DFT results

According to HSEsol, TaNb₃Al₁₂ intermetallic in P2/m, monoclinic has a near-Fermi-level density of states (DOS, window half-width ≈ 0.4 eV) of 0.123 states/eV per atom. In the lab, SrRuO3 (Pnma) shows an ordered moment of 1.4 μB (for Ru, neutron powder diffraction). At the r²SCAN-L level, cubic perovskite SrRuO₃ shows a near-Fermi-level density of states (DOS, window half-width ≈ 0.4 eV) of 0.359 states/eV per atom, a spin polarization near the Fermi level of -32.79 % and a largest single-site spin moment (m_max) of 1.394 μ_B. According to optB88-vdW, the Se_P defect (site 2 of 2) in La₄P₃F in Cmmm, orthorhombic (1 in 12) (remark: doubtful: the cells may differ in a second way, such as a distortion that only some of them made, so their differences needn't come from the stated change) has a near-Fermi-level density of states (DOS, window half-width ≈ 0.4 eV) of 0.423 states/eV per atom. According to vdW-DF2, Cu₂In intermetallic in Fd3̄m, cubic (remark: doubtful) has a near-Fermi-level density of states (DOS, window half-width ≈ 0.4 eV) of 0.284 states/eV per atom.